At the LAK level, L12 Ni3Pd shows a DOS within ~0.2 eV of E_F of 1.155 states/eV per atom, a spin polarization around the Fermi energy of -79.44 % and a maximum atom-resolved spin moment of 0.986 μ_B.

According to DFT-LDA, Mg2ZnN2 (I4/mmm) ((100)-plane biaxial strain: -3.6%, cell clamped out of plane) has a calculated band gap of 0.00 eV.

At the rev-vdW-DF2 level, CsK2Au3Bi2 (R-3m) shows a calculated minimum direct energy gap of 0.908 eV.

According to PET-MAD-S 1.6 (machine-learned potential), AlB2-type HfB2 (P6/mmm) ((10-10)-plane biaxial strain: +2.25%, cell clamped out of plane) has an elastic strain energy of 14.59 meV/atom and an average in-plane stress (tensile positive) of 10.05 GPa.

At the HSE level, ZrTaMoSi6 (P2) shows a DOS within ~0.2 eV of E_F of 0.235 states/eV per atom.

At the GGA-PBEsol level, Rb2NaCaF6 (Fm-3m) (under 3 GPa) (remark: without LO-TO splitting) shows a highest phonon wavenumber at q = 0 (without LO–TO splitting) of 439 cm^-1.

Measurements on unstrained ZnO (P63mc) find a volume of 11.80 Å³/atom (diffraction). According to PET-MAD-S 1.6 (machine-learned potential), ZnO ((10-10) biaxial strain, ε = -0.75%) has a cell volume per atom of 11.7 Å³/atom.

According to PET-MAD-S 1.6 (machine-learned potential), InGa2AlSb4 (Pmm2) has an enthalpy of formation of -0.23 eV/atom.

According to r2SCAN+SOC, Nb4CN3 (Fmm2) has an enthalpy of formation of -1.09 eV/atom.

According to GGA-PBEsol, Ba2In2O5 (P21/c) has a bulk modulus B_0 of 58 GPa.

At the DD-RSH-CAM level, LuTaSe4 (P2/c) (under uniaxial strain of -1% in the [010] direction) shows a calculated band gap of 1.13 eV.

At the PET-OMat-S (machine-learned potential) level, YInSe2 (R3m) shows a cell volume per atom of 29.1 Å³/atom.

According to PET-OMat-S (machine-learned potential), half-Heusler ScAuSn (F-43m) (-2% uniaxial strain along [001]) has an elastic strain energy of 2.140 meV/atom and a uniaxial stress (tension positive) of -1.517 GPa.

At the revPBE0 level, Sr6SiGeO2 (Imm2) (under 1 GPa) shows a cell volume per atom of 25.6 Å³/atom.

At the r2SCAN+D3(BJ) level, Y5C (R-3m) (on the lattice of La5C) shows a DOS within ~0.2 eV of E_F of 1.311 states/eV per atom.

At the r²SCAN level, CsEuS2 (P63/mmc) shows a DOS within ~0.2 eV of E_F of 0.569 states/eV per atom, a spin polarization around the Fermi energy of 99.98 % and a maximum atom-resolved spin moment of 6.334 μ_B.

At the HSE12s level, ZnTiTa (P4/nmm) shows a calculated band gap of 0.00 eV.

According to r²SCAN, InB4P5 (Imm2) has a mass density of 3.749 g cm⁻³, a mean nearest-neighbour distance of 2.033 Å, a lattice parameter along the a axis of 3.340 Å, a b-axis lattice constant of 17.18 Å, a unit-cell parameter c of 4.831 Å and an average distance from the P site to the atoms in its nearest-neighbour shell of 2.013 Å.

At the GGA-PBEsol level, Ag3InGa2S6 (C2/m) (remark: doubtful: it relaxed to a cell whose proportions differ from the given one's by over 8%) shows a bulk modulus B_0 of 69 GPa.

According to PET-OMat-S (machine-learned potential), MgCd2SSe2 (P3m1) has a lowest zone-center optical phonon frequency (negative if imaginary) of 45.07 cm^-1.

According to HSE, K2Tl3InCl6 (C2) (remark: doubtful) has a directionally averaged hole effective mass (harmonic mean) of 1.052 m_0.

At the DD-PBE0+SOC level, CaTeO4 (P2/c) shows a calculated band gap of 4.93 eV.

According to MACE-MPA-0 (machine-learned potential), Ti6WO12 (R-3) has a cell volume per atom of 10.7 Å³/atom.

According to r²SCAN, HfNbMn2 (P4/mmm) has an enthalpy of formation of 0.00 eV/atom.

According to DFT-LDA, SrMgGa3 (I-4m2) (on the lattice of SrMgAl3) has a DOS within ~0.2 eV of E_F of 0.270 states/eV per atom.

At the AM05 level, Mg3TeS2 (Cmc21) shows an effective mass of electrons of 0.21 m_0.

At the GGA-PBEsol level, In4NAs2Sb (P3m1) shows a DOS within ~0.2 eV of E_F of 0.143 states/eV per atom.

At the vdW-DF-C09 level, Ba4BiCl5 (Immm) (remark: doubtful) shows an effective mass of electrons of 0.38 m_0.

According to GGA-PBEsol, Ba2ZrPdO6 (Fm-3m) (remark: doubtful) has an effective mass of electrons of 0.38 m_0.

According to r2SCAN+D3(BJ), B2AsP (P-4m2) has a calculated band gap of 1.28 eV.

According to DFT-LDA, Cu4AlGaS6 (Cm) has a DOS within ~0.4 eV of E_F of 0.509 states/eV per atom.

According to DFT-LDA, Rh2ZnAl (Fm-3m) (under uniaxial strain of -1% in the [001] direction) (remark: without LO-TO splitting) has a highest phonon wavenumber at q = 0 (without LO–TO splitting) of 326 cm^-1.